{"formula": "FrRbK₂OI₂", "sg": "I4mm", "xc": "HSE06 hybrid DFT", "average volume per atom [Å3/atom]": 41}
{"formula": "Nb2SiSb3", "sg": "P-4m2", "xc": "r²SCAN-L", "DOS near E_F (about ±0.2 eV) [states/eV per atom]": 0.316}
{"formula": "Fe₂GaC", "sg": "C2/m", "xc": "HSE06 hybrid DFT", "remark": "not the ground state", "frequency of the lowest Γ-point optical mode (negative values denote imaginary frequencies) [cm⁻¹]": 104.0}
{"formula": "Na2AgAuSe2", "sg": "P-6m2", "xc": "r2SCAN meta-GGA", "average volume per atom [Å3/atom]": 23}
{"formula": "L10 FePt", "sg": "P4/mmm", "case": "+3% uniaxial strain along [100]", "xc": "r²SCAN+rVV10", "remark": "doubtful", "strain energy [meV per atom]": 10.67}
{"formula": "MgHgZnCdTe₄", "sg": "Cm", "case": "-1% isotropic strain within the (010) plane", "xc": "DFT (PBEsol)", "remark": "without LO-TO splitting", "highest phonon wavenumber at q = 0 (without LO–TO splitting) [cm⁻¹]": 257}
{"formula": "Ti₂Ni", "sg": "I4/mmm", "case": "-1.2% isotropic strain within the (001) plane", "xc": "HSE06 hybrid DFT", "calculated energy band gap [eV]": 0.0}
{"formula": "MoCr₇", "sg": "I4/mmm", "xc": "r²SCAN-L", "E_f [eV per atom]": 0.1}
{"formula": "TaRhPdAg", "sg": "Pmmm", "xc": "HSE06 hybrid DFT", "DOS near E_F (about ±0.2 eV) [states/eV per atom]": 0.812, "average Fermi velocity [10⁵ m/s]": 3.473, "isotropic shear modulus μ (Hill approximation) [GPa]": 54.15, "Young's modulus (Voigt–Reuss–Hill average) [GPa]": 149.5, "isotropic Poisson ratio (VRH)": 0.381, "polycrystalline P-wave velocity [km s⁻¹]": 4.591}
{"formula": "In₃AlSbN₃", "sg": "Pmm2", "xc": "r2SCAN meta-GGA", "average volume per atom [Å3/atom]": 18}
{"formula": "Sc₃As₂S", "sg": "Immm", "case": "-3% isotropic strain within the (100) plane", "xc": "MS0", "remark": "doubtful: the average over energy may be far from the value at the Fermi level itself, and can even change the other way", "DOS near E_F (about ±0.2 eV) [states/eV per atom]": 0.272}
{"formula": "wurtzite InP", "case": "-4.5% isotropic strain within the (101̄0) plane", "xc": "evGW0@PBEsol", "calculated smallest direct gap [eV]": 1.166, "experiment": "InP (P63mc): band gap 1.42 eV (nanostructure, 300 K, photoluminescence)"}